crystal  space group  system  method  remark  result  observed
tetragonal ZrSiO4  #141  +1.5% biaxial strain parallel to (100)  PET-OMAD-S+D3(BJ) (machine-learned potential)  -  volume per atom 11.0 Å3/atom  unstrained ZrSiO4 (I41/amd): volume 10.90 Å³/atom (diffraction)
trigonal AuCu5Sn6  #164  uniaxially strained by +0.75% along [0001]  AM05  -  volume per atom 19.2 Å3/atom  -
tetragonal MgZn2O3  #119  +2.4% (001) biaxial strain, out-of-plane dimension fixed  vdW-DF-C09  -  min. optical phonon freq. at Γ (imag. as negative) 122.9 cm-1  -
monoclinic Y3Sc2Al3N8  #8  -  PET-OMAD-S (machine-learned potential)  -  Voigt–Reuss–Hill shear modulus 107.7 GPa; aggregate Young's modulus Y (VRH) 270.3 GPa; Voigt-Reuss-Hill Poisson ratio ν_VRH 0.255; v_L (polycrystal) 8.054 km/s; transverse wave speed c_T in a polycrystalline solid 4.622 km/s; elastic Debye temperature θ_D 680.9 K  -
rhombohedral ordered Sc0.8Ga0.2N  #166  -  r2SCAN  -  density 4.801 g/cm3; mean NN distance 2.220 Å; a 3.162 Å; unit-cell edge length c 38.29 Å; average of the 6 shortest interatomic distances from the Ga site 2.173 Å  -
α-BiNbO4  -  -  MACE-MPA-0 (machine-learned potential)  -  volume per atom 14.7 Å3/atom  volume 13.83 Å³/atom (diffraction)
orthorhombic ScInAlN3  #44  uniaxially strained by +0.8% along [001]  SevenNet-l3i5+D3(BJ) (machine-learned potential)  -  ΔE vs. the undeformed cell 0.627 meV atom⁻¹; axial stress under uniaxial loading (tensile positive) 2.313 GPa  -
orthorhombic BePbF4  #62  -  rev-vdW-DF2  doubtful  hole eff. mass (directional harmonic avg.) 2.203 mₑ  -
cubic Sn3N4  #220  -  PET-OMAD-S (machine-learned potential)  -  transverse wave speed c_T in a polycrystalline solid 2.513 km/s; elastic Debye temperature θ_D 341.6 K  -
InGe2SbS5  -  freestanding sheet  LAK  doubtful  E_vac − E_CBM 5.01 eV  -
tetragonal AuReO4  #88  -  PBEsol  -  hole eff. mass (directional harmonic avg.) 1.514 mₑ  -
ScGa3Al4N8  Pm  -  PET-MAD-S 1.6 (machine-learned potential)  without LO-TO splitting  top zone-centre optical mode 789 cm-1  -
cubic ordered CdTe0.75Se0.25  #215  -  PW91  -  theoretical energy gap 0.65 eV  -
trigonal Cs2MnNiI6  #164  uniaxially strained by -3.6% along [1-100]  PBE  doubtful  CBM effective mass 1.52 mₑ  -
pyrite-type RuS2  #205  P = 6 GPa  GLLB-SC  -  CBM effective mass 0.41 mₑ  -
monoclinic ordered Ga0.75Al0.25N  #8  Cm configuration, 29% heteroatomic pairs  PBE  -  volume per atom 11.5 Å3/atom  -
monoclinic GeSi2N4  #9  +1% uniaxial deformation along [010], cell otherwise fixed  GFN1-xTB (tight binding)  -  CBM effective mass 0.67 mₑ  -
orthorhombic Pb3WO5BrCl  #63  -2% biaxial strain parallel to (010)  PBEsol0  -  theoretical min. direct gap 4.343 eV  -
Ga2Al2NP3  Cm  -  PBE  -  density 3.478 g/cm3; mean NN distance 2.128 Å; a 10.38 Å; unit-cell parameter b 7.433 Å; unit-cell edge length c 7.435 Å; angle between the a and c axes of the conventional cell 90.13 °  -
MoPt2-type VNi2  -  uniaxially strained by +1% along [100]  SCAN  -  N(E) within ~0.2 eV of E_F 0.834 states/eV per atom; Fermi-surface average of v_F 3.497 10⁵ m/s  -
trigonal Gd2O2S  #164  lattice fixed to that of Lu2O2S  PBE  -  mean NN distance 2.335 Å; average of the 4 shortest interatomic distances from the Gd site 2.241 Å  -
BiSbIBr5  -  freestanding sheet  HSE06@PBE  doubtful  ionization energy 7.29 eV  -
hexagonal close-packed Sn  -  -  r2SCAN  doubtful  Fermi-surface average of v_F 13.59 10⁵ m/s  -
trigonal PbHfNSb  #156  -  PET-OMat-S (machine-learned potential)  -  E_f -0.52 eV atom⁻¹  -
tetragonal Sr3Hf2TiO9  #123  -  PBEsol  -  theoretical min. direct gap 2.127 eV  -
tetragonal ordered Cs0.5Li0.5AuCl3  #119  -  PBEsol  -  E_f -0.91 eV atom⁻¹  -
MoNbS3Se  P-6m2  -  PBE+D3(BJ)  -  density 5.429 g/cm3; mean NN distance 2.453 Å; a 3.251 Å; unit-cell edge length c 24.33 Å; average of the 6 shortest interatomic distances from the Nb site 2.508 Å  -
trigonal CoNi2Al6  #164  -  PBE  -  N(E) within ~0.2 eV of E_F 0.560 states/eV per atom  -
orthorhombic ZrMo3S8  #25  -1.2% biaxial strain parallel to (010)  GFN1-xTB (tight binding)  doubtful: it relaxed to a cell whose proportions differ from the given one's by over 8%  ΔE vs. the undeformed cell 2.980 meV atom⁻¹; avg. in-plane stress (+ = tension) -2.181 GPa  -
orthorhombic SiC  #38  -  PET-OMAD-S (machine-learned potential)  -  min. optical phonon freq. at Γ (imag. as negative) 186.0 cm-1  -
orthorhombic HfNbVMoO8  #47  -  HSE06  -  theoretical energy gap 0.00 eV  -
zinc-blende MnN  #216  +2% (110) biaxial strain, out-of-plane dimension fixed  PET-OMat-S (machine-learned potential)  -  ΔE vs. the undeformed cell 10.40 meV atom⁻¹; avg. in-plane stress (+ = tension) 7.793 GPa  -